[r²SCAN] ordered Sr₀.₅Ca₀.₅SO₄ (R3̄): ΔH_f = -2.41 eV per atom
[r²SCAN] NiRu₃ (Pmm2), -0.75% (001) biaxial strain: atomic volume = 12.8 Å³ per atom
[AM05] MnTiAs (P6̄2m), parallel spin alignment: spin polarization near the Fermi level = 6.29 %, maximum spin magnetic moment on a single atom = 0.461 μ_B
[AM05+U+SOC] GaAlCoSc (Cmc2₁): density of states within about 0.2 eV of the Fermi energy = 0.702 states/eV per atom
[GGA-PBEsol] Y₃PSb₂ (P3̄m1): atomic volume = 26.2 Å³ per atom
[r²SCAN] MoBO₄ (I4̄): reflectance at 589 nm = 12.73 %, refractive index n (λ = 589 nm) = 2.109, Im(ñ) at 589 nm = 0.001, refractive index n (λ = 193 nm) = 2.319, Im(ñ) at 193 nm = 1.305
[GGA-PBEsol] ScCoC (P42/mmc), spins alternating (100) planes (remark: doubtful): net spin moment = 0.00 Bohr magnetons per atom
[r²SCAN] Ir₂P₃N (P2₁): calculated minimum direct band gap = 0.806 eV
[GGA-PBEsol] VGaO₄ (Cmmm), in the GaTaO₄ lattice: polycrystalline shear modulus in the Voigt-Reuss-Hill approximation = 77.85 GPa, Young's modulus (Voigt–Reuss–Hill average) = 189.2 GPa, isotropic Poisson ratio (VRH) = 0.215, longitudinal sound speed in the polycrystalline material = 6.767 km s⁻¹, transverse acoustic velocity v_T in polycrystalline form = 4.076 km s⁻¹
[Stillinger-Weber (force field)] ordered Cd₀.₂Zn₀.₈Se₀.₂Te₀.₈ (Cm): lowest ω_opt(Γ) (< 0 if imaginary) = 34.49 1/cm
[DD-RSH-CAM] Mg4CdZnS6 (P2/m), at 2 GPa: calculated bandgap = 3.02 eV
[WC] ordered Si₀.₅Sn₀.₅ (P6₃mc) (remark: doubtful: the gap is so narrow that the bands may be crossed or inverted): calculated bandgap = 0.10 eV
[GGA-PBEsol] ordered Ta₀.₅Nb₀.₅N (Imm2), -3% (001) biaxial strain: d_max from N to its first coordination shell = 2.244 Å, relative change in the (001) interplanar spacing = 1.508 %
[LDA] vacancy-ordered double perovskite Rb₂SeBr₆ (remark: doubtful: it includes the strain energy of another functional's geometry): ΔH_f = -1.22 eV per atom
[r²SCAN] Fe6Ga2N (Fm-3m): atomic volume = 11.6 Å³ per atom
[vdW-DF-cx] Cs₄F₃Br (Pmmm): CBM effective mass = 0.41 mₑ
[BLYP] TiZrSi (I4/mmm): density of states within about 0.2 eV of the Fermi energy = 0.953 states/eV per atom
[GGA-PBEsol] K2CdTiO4 (I-4), +1.12% shear strain between [001] and [110]: CBM effective mass = 0.67 mₑ
[HSE] FeSi-type RuSi, uniaxial [110] strain of +1.6%: calculated density = 8.285 g/cm³, mean nearest-neighbor separation = 2.366 Å, minimum distance from Si to its nearest neighbors = 2.357 Å, d_max from Si to its first coordination shell = 2.961 Å, mean ε_trans = -0.405 %; vs experimental value: unstrained RuSi (cubic, T^4, P213): density = 8.3 g/cm³
[PBEsol+DMFT] Al₃GaMn (Imma), +0.75% (001) biaxial strain: maximum long-time d-shell magnetic moment in the paramagnetic phase = 0.584 μ_B, max. instantaneous d moment = 1.987 μ_B, QP mass enhancement = 1.508
[r²SCAN] In₂Se (C2/m): density of states within about 0.2 eV of the Fermi energy = 0.149 states/eV per atom
[HISS+SOC] fluorite-type In₂Au, -1.5% (110) biaxial strain: calculated bandgap = 0.00 eV; vs experimental value: unstrained In2Au (Fm-3m): band gap = 0 eV (a metal, no gap)
[PBEsol+DMFT] Mn₃CrHf₂ (R3̄m), +1.2% (101̄0) biaxial strain: maximum long-time d-shell magnetic moment in the paramagnetic phase = 0.749 μ_B, max. instantaneous d moment = 2.170 μ_B, QP mass enhancement = 1.685
[r²SCAN] Al₃AuCoPdHf₃ (P6̄): calculated density = 10.71 g/cm³, mean nearest-neighbor separation = 2.622 Å, cell length a = 7.140 Å, c = 3.437 Å, Au-site bond length averaged over the 6 nearest neighbours = 2.593 Å